compound  space group  system  experiment  theory  computed band gap [eV]
Cs2TaOCl5  I4mm  -  -  GW (G₀W₀@HSE06)  6.11
SnHg2Be3Se6  C2  -  -  HSE06  1.66
MoFe2AuN  P4/mmm  -  -  PBEsol+DMFT  0.00
chalcopyrite AgGaTe2  -  +1% isotropic strain within the (001) plane  unstrained AgGaTe2 (chalcopyrite, I-42d): band gap 1.32 eV (direct)  LDA  0.19
Cu2HgTiSeTe3  Cm  -  -  HSE06  0.65
Ag2Sn5  C2/m  with the lattice vectors of Ag2In5  -  HISS+SOC  0.00
anorpiment (As2S3)  P-1  at 0.5 GPa  As2S3 (monoclinic alpha (orpiment), P21/c) at ambient pressure: band gap 2.7 eV (optical absorption)  HSEsol  2.51
C7H5Br2NO2  P-1  -2% uniaxial strain along [001]  -  DD-r²SCANH  5.02
SbAsTe3  P21/m  -  -  HSE06  0.57
ordered CdSe0.5Te0.5  P3m1  +3% biaxial strain parallel to (11-20), zero out-of-plane strain  -  HSE06  0.81
CrFeRhGe  F-43m  -  -  mBEEF  0.00
CaMg5Se6  C2/m  +1.6% isotropic strain within the (100) plane  -  HSEsol  2.80
MnAu2In  Pmmm  -  -  HISS  0.00
FeNi  Pmma  with the lattice vectors of FePd  -  PBEsol+DMFT  0.00
β-MgMoO4  C2/m  -2.25% biaxial strain in the (001) plane  unstrained MgMoO4 (C2/m): band gap 4.97 eV (single crystal, optical absorption edge)  r2SCAN  3.93
In8AlGaP6As4  C2  -  -  HSE06  1.13
Li7TaO6  R3  +0.5% isotropic strain within the (10-10) plane  -  DD-r²SCANH  7.57
RuPd4NiSi3  Amm2  -  -  N12  0.00
Bi2Te3-type In2Te3  -  +2.25% [11-20] uniaxial strain  unstrained In2Te3 (α, F-43m): band gap 1.1 eV (298 K)  LDA  0.00
Cd3Hg2Zn3S8  P3m1  -  -  r²SCANh  1.57
BaRhO3  P63/mmc  -  -  LDA+SOC  0.00
PbGe2Si5  Pmm2  -  -  PBE0  1.03
IrZn2Ge  P63/mmc  -  -  r2SCAN  0.00
half-Heusler ThRhSb  -  -  -  PBEsol  0.76
NaLiSc2S4  P3m1  under 4 GPa pressure  -  HSE06  2.37
NbMoS4  R3m  under 1.5 GPa pressure  -  vdW-DF2  0.00
RuIr2AgCu4  R-3m  with the lattice vectors of RuNi2AgCu4  -  r2SCAN  0.00
Cr2AgS4  Fd-3m  parallel spins  -  LDA (VWN)  0.00
Ba3Cu6SiGe2  C2/m  C2/m order with 56% unlike pairs  -  HSEsol  0.00
Ba5In  P4/mmm  -  -  HSEsol  0.00
Pt3Ni2CuAl6  Cmmm  -  -  PBEsol  0.00
C16H4F6P2Te2  P-1  -  -  HSE06+D3(BJ)  1.60